Calculated properties

We ran DFT (LDA) on Cd3 Se4 Sn2 Te1 [I4mm, No. 107] and found that its density is 6.970 g/cm³, its mean distance to the nearest neighbour is 2.806 Å, its lattice constant a is 4.098 Å, its lattice constant c is 28.89 Å and its mean distance from the Cd site to its 6 nearest neighbours is 2.878 Å.
We ran CHGNet 0.3.0 (machine-learned potential) on Li1 O4 V2 [Fd-3m, No. 227] (under uniaxial strain of -1.5% in the [001] direction) and found that its volume is 10.7 Å³ per atom. Experimentally, unstrained Li1 O4 V2 (Fd-3m) has a volume of 10.00 Å³/atom (295 K, diffraction).